Sb4SeTe5 (Cm), (010) surface plane, thickness t = 8.5 Å | PET-OMat-S (machine-learned potential) | surface energy: 0.18 J m-2
ZnGeN2 (R3m), (11-20) surface, 6.4 Å film | r²SCAN | electron affinity: 4.73 eV
GeSi2N4 (Pm), neutral N monovacancy (VN) (site 4 of 8), supercell size: 28 atoms | GGA-PBE | average nearest-neighbor outward relaxation at the defect site: -0.065 Å | largest displacement of a host atom: 0.220 Å
PtCoO2 (R-3m) | r²SCAN (remark: doubtful) | DOS near EF (about ±0.4 eV): 0.157 states/eV per atom
Bi3SbTe6, neutral Te monovacancy (VTe) (site 5 of 6) in a sheet, supercell size: 20 atoms | HSE03 | theoretical max. energy gap near EF: 0.591 eV | theoretical HOMO-LUMO gap: 0.591 eV
Al2PAs (P3m1), (11-20) surface plane, thickness t = 7.9 Å | GGA-PBEsol | theoretical band gap Eg: 1.76 eV
In4Se3S, sheet | revPBE+D3(BJ) (remark: doubtful) | VBM depth below vacuum: 5.66 eV
LiSbTe2 (P-3m1), (11-20) surface plane, thickness t = 6.4 Å | GGA-PBE | surface energy: 0.46 J m-2
ZrSeS2 (Pm), ultrathin sheet, thickness of 2 layers | r2SCAN+rVV10 (remark: doubtful) | electron affinity: 4.95 eV
HgAg5ScZr (Amm2) | MACE-MPA-0 (machine-learned potential) | B0: 78 GPa
TaSiC2 (P-4m2), B replacing C (BC), 1 out of 16 | GGA-PBEsol (remark: doubtful: it includes the strain energy of another functional's geometry) | substitution energy E_sub: 0.52 eV
SnSiO4 (C2) | RPBE+D3 (remark: doubtful) | mh* (harmonic average over directions): 4.934 m_0
Hf2SnO6 (C222) | GGA-PBEsol | theoretical band gap Eg: 3.70 eV
AlInScN3 (P3m1), (11-20) surface plane, thickness t = 9.4 Å | GGA-PBE | mean NN distance: 2.020 Å | z_max − z_min of the slab's atomic positions: 8.447 Å | minimum atomic pair distance r_min: 1.867 Å
HfO2 (P42/nmc), (100) surface plane, thickness t = 10.7 Å | GGA-PBE (remark: doubtful: it includes the strain energy of another functional's geometry) | surface energy: 1.08 J m-2
Ni6PdMn (P4/mmm), Zn replacing Ni (ZnNi) (next to 4 Mn and 8 Ni), doped with 4.17% zinc | GGA-PBEsol | unit-cell parameter a: 3.563 Å | unit cell dimension c: 7.086 Å | mean dopant-site bond length (CN = 12): 2.514 Å | change in cell volume per atom: 0.700 %
MoTaGe2Si2 (C2/m), (100) surface plane, thickness t = 4.1 Å | GGA-PBE (remark: doubtful: it includes the strain energy of another functional's geometry) | surface energy: 1.58 J m-2
FeNi (R-3m) | GGA-PBE | magnetization M: 1.58 μB per atom [measured: Fe0.5Ni0.5 (alloy, Fm-3m): saturation moment per atom 1.56 μB (single crystal, 300 K, disordered, volume magnetization)]
Al2Th3 (P4/mbm), Y replacing Th (YTh) (14-fold site), 1 out of 18 | AM05 (remark: doubtful: the cells may differ in a second way, such as a distortion that only some of them made, so their differences needn't come from the stated change) | DOS near EF (about ±0.4 eV): 1.258 states/eV per atom
NbCl4 (C2/m) | PBE+D3(BJ) | unit-cell parameter a: 11.66 Å | lattice constant b: 6.787 Å | unit cell dimension c: 8.158 Å | density: 3.240 g/cm³ | mean NN distance: 2.375 Å | ∠(a, c) of the conventional cell: 131.8 deg [measured: b = 6.823 Å (X-ray diffraction, on the paper's own axes), density 3.2 g/cm³ (monoclinic, 298 K)]
InGaO3 (R-3), neutral In interstitial, 40-atom cell, from the pure elements | GGA-PBE | formation enthalpy: 5.61 eV
Rb3Cs3O2Br2 (Fmmm) | MACE-MPA-0 (machine-learned potential) | θD from elastic constants: 166.9 K
PbC2O4 (P-1), ultrathin sheet, thickness of 2 layers | r2SCAN+rVV10 | VBM depth below vacuum: 5.96 eV
Li3Cl2I (I4/mmm), (100) surface plane, thickness t = 5.8 Å | GGA-PBEsol (remark: doubtful: the cell's symmetry or starting geometry may have kept it from a lower structure) | mean NN distance: 2.541 Å | z_max − z_min of the slab's atomic positions: 4.238 Å | minimum atomic pair distance r_min: 2.419 Å